First-principles data

Q: What does HSE06 give for rhombohedral Al₂CuLiO₄ (R-3m, rhombohedral) (1 + 1 superlattice)?
A: The calculated density is 3.983 g/cm³, the avg. NN distance rNN is 1.832 Å, the a-axis lattice constant is 2.858 Å, the c-axis lattice parameter is 33.32 Å, the mean separation ⟨d⟩ between copper and its 2 closest neighbors is 1.866 Å and the mean separation ⟨d⟩ between lithium and its 2 closest neighbors is 1.747 Å.

Task: estimate the r2SCAN result for RhNiCu2 (Pmm2).
Answer: calculated density 10.02 g/cm³, avg. NN distance rNN 2.521 Å, a-axis lattice constant 2.603 Å, cell length b 3.553 Å, c-axis lattice parameter 5.175 Å and ⟨d⟩ from the Rh site to its 12 NNs 2.578 Å

Task: estimate the PBEsol result for orthorhombic Hf₂PbCaO₆ (Imm2, orthorhombic).
Answer: calculated density 8.787 g/cm³, avg. NN distance rNN 2.144 Å, a-axis lattice constant 5.761 Å, cell length b 8.021 Å, c-axis lattice parameter 5.728 Å and ⟨d⟩ from the Ca site to its 5 NNs 2.412 Å

Task: estimate the HSE06 result for tetragonal NbCuNa₂S₄ (I-42m, tetragonal).
Answer: calculated density 2.817 g/cm³, avg. NN distance rNN 2.408 Å, a-axis lattice constant 5.532 Å, c-axis lattice parameter 12.74 Å and ⟨d⟩ from the Nb site to its 4 NNs 2.281 Å

Task: estimate the r2SCAN result for orthorhombic HfCuYS₄ (Imma, orthorhombic).
Answer: calculated density 5.061 g/cm³, avg. NN distance rNN 2.422 Å, a-axis lattice constant 7.431 Å, cell length b 7.593 Å, c-axis lattice parameter 10.68 Å and ⟨d⟩ from the Y site to its 6 NNs 2.703 Å

Q: What does r2SCAN give for trigonal RhAg₂O₂F (P-3m1, trigonal)?
A: The calculated density is 8.145 g/cm³, the avg. NN distance rNN is 2.254 Å, the a-axis lattice constant is 3.065 Å, the c-axis lattice parameter is 9.262 Å and the ⟨d⟩ from the Ag site to its 6 NNs is 2.520 Å.

Task: estimate the r2SCAN result for hexagonal MnPtGa (P63/mmc).
Answer: calculated density 11.72 g/cm³, avg. NN distance rNN 2.597 Å, a-axis lattice constant 4.319 Å, c-axis lattice parameter 5.611 Å and ⟨d⟩ from the Mn site to its 14 NNs 2.853 Å
Experimentally, it has a = 4.328, c = 5.576 Å (diffraction).

Task: estimate the r2SCAN result for cubic PbSn₇Rh₄ (P-43m, cubic).
Answer: calculated density 9.259 g/cm³, avg. NN distance rNN 2.737 Å, a-axis lattice constant 6.383 Å, mean separation ⟨d⟩ between tin and its 4 closest neighbors 2.753 Å and mean separation ⟨d⟩ between lead and its 4 closest neighbors 2.844 Å

Q: What does r2SCAN give for monoclinic NbTa₃AsP₃ (Cm, monoclinic)?
A: The calculated density is 10.30 g/cm³, the avg. NN distance rNN is 2.539 Å, the a-axis lattice constant is 11.97 Å, the cell length b is 3.347 Å, the c-axis lattice parameter is 6.736 Å and the β angle of the conventional unit cell is 106.4 deg.

Q: What does r2SCAN give for tetragonal ZnAl₂Ba₃ (P4/mmm, tetragonal)?
A: The calculated density is 4.161 g/cm³, the avg. NN distance rNN is 3.576 Å, the a-axis lattice constant is 4.126 Å, the c-axis lattice parameter is 12.46 Å and the ⟨d⟩ from the Al site to its 14 NNs is 3.818 Å.

Task: estimate the HSE06 result for tetragonal Zn₄GeSe₅ (I4, tetragonal).
Answer: calculated density 5.811 g/cm³, avg. NN distance rNN 2.485 Å, a-axis lattice constant 8.215 Å, c-axis lattice parameter 6.173 Å and ⟨d⟩ from the Zn site to its 6 NNs 2.780 Å

Task: estimate the r2SCAN result for hexagonal manganese diphosphide (P6/mmm, hexagonal) (remark: not the ground state).
Answer: calculated density 4.347 g/cm³, avg. NN distance rNN 2.582 Å, a-axis lattice constant 4.354 Å, c-axis lattice parameter 2.720 Å and ⟨d⟩ from the P site to its 3 NNs 2.514 Å

Task: estimate the r2SCAN result for BeNaAgSiSe4 (I-4).
Answer: calculated density 4.377 g/cm³, avg. NN distance rNN 2.371 Å, a-axis lattice constant 6.150 Å, c-axis lattice parameter 9.705 Å, mean separation ⟨d⟩ between silver and its 4 closest neighbors 2.741 Å and mean separation ⟨d⟩ between sodium and its 4 closest neighbors 2.779 Å

Task: estimate the r2SCAN result for rhombohedral B₂AsSb (R3m, rhombohedral).
Answer: calculated density 5.700 g/cm³, avg. NN distance rNN 2.130 Å, a-axis lattice constant 3.556 Å, c-axis lattice parameter 34.84 Å and ⟨d⟩ from the As site to its 4 NNs 2.135 Å

Q: What does r2SCAN give for orthorhombic SnPtS (Pca2₁, orthorhombic)?
A: The calculated density is 9.822 g/cm³, the avg. NN distance rNN is 2.502 Å, the a-axis lattice constant is 6.166 Å, the cell length b is 6.172 Å, the c-axis lattice parameter is 6.145 Å and the mean separation ⟨d⟩ between tin and its 4 closest neighbors is 2.605 Å.
As measured, SnPtS (orthorhombic) has a density of 10.06 g/cm³ (X-ray density).

Q: What does r2SCAN give for cubic BiNi₄In₄Sb₃ (P-43m, cubic)?
A: The calculated density is 8.578 g/cm³, the avg. NN distance rNN is 2.689 Å, the a-axis lattice constant is 6.262 Å, the mean separation ⟨d⟩ between antimony and its 4 closest neighbors is 2.689 Å and the mean separation ⟨d⟩ between bismuth and its 4 closest neighbors is 2.781 Å.

Task: estimate the r2SCAN+D3(BJ) result for AlSBr (C2/m).
Answer: calculated density 2.964 g/cm³, avg. NN distance rNN 2.261 Å, a-axis lattice constant 14.00 Å, cell length b 3.689 Å, c-axis lattice parameter 6.666 Å and β angle of the conventional unit cell 115.2 deg

Q: What does r2SCAN give for tetragonal Ni₄Ca₂SrBaSi₄ (I4mm, tetragonal)?
A: The calculated density is 4.024 g/cm³, the avg. NN distance rNN is 2.573 Å, the a-axis lattice constant is 5.665 Å, the c-axis lattice parameter is 16.77 Å, the mean separation ⟨d⟩ between barium and its 8 closest neighbors is 3.407 Å and the mean separation ⟨d⟩ between strontium and its 8 closest neighbors is 3.244 Å.

Q: What does r2SCAN give for trigonal Al₃In₃As₂Sb₄ (P3m1, trigonal)?
A: The calculated density is 4.899 g/cm³, the avg. NN distance rNN is 2.644 Å, the a-axis lattice constant is 4.389 Å, the c-axis lattice parameter is 21.58 Å and the ⟨d⟩ from the As site to its 4 NNs is 2.625 Å.

Task: estimate the r2SCAN result for Cu2ZnGeTe3Se (P1).
Answer: calculated density 5.853 g/cm³, avg. NN distance rNN 2.480 Å, a-axis lattice constant 5.921 Å, cell length b 5.922 Å, c-axis lattice parameter 7.191 Å and mean separation ⟨d⟩ between tellurium and its 4 closest neighbors 2.600 Å

Task: estimate the PBEsol result for monoclinic Sn₅HfSe₁₂ (C2, monoclinic).
Answer: calculated density 4.803 g/cm³, avg. NN distance rNN 2.535 Å, a-axis lattice constant 13.11 Å, cell length b 7.402 Å, c-axis lattice parameter 13.61 Å and β angle of the conventional unit cell 115.8 deg

Q: What does PBEsol give for Ta3GeAs5 (C2)?
A: The calculated density is 11.20 g/cm³, the avg. NN distance rNN is 2.699 Å, the a-axis lattice constant is 4.938 Å, the cell length b is 8.498 Å, the c-axis lattice parameter is 6.996 Å and the β angle of the conventional unit cell is 90.84 deg.

Q: What does r2SCAN give for Cr3Si-type V₃Ge (-2.4% uniaxial strain along [110])?
A: The calculated density is 7.089 g/cm³, the avg. NN distance rNN is 2.414 Å, the shortest bond length from Ge to its first coordination sphere is 2.631 Å, the first-shell Ge bond distance (max.) is 2.653 Å and the ⟨ε⊥⟩ is 0.916 %.

Q: What does r2SCAN give for rhombohedral Ga₃NiHf₂ (R-3m, rhombohedral)?
A: The calculated density is 11.01 g/cm³, the avg. NN distance rNN is 2.657 Å, the a-axis lattice constant is 5.172 Å, the c-axis lattice parameter is 12.20 Å and the ⟨d⟩ from the Ga site to its 6 NNs is 2.565 Å.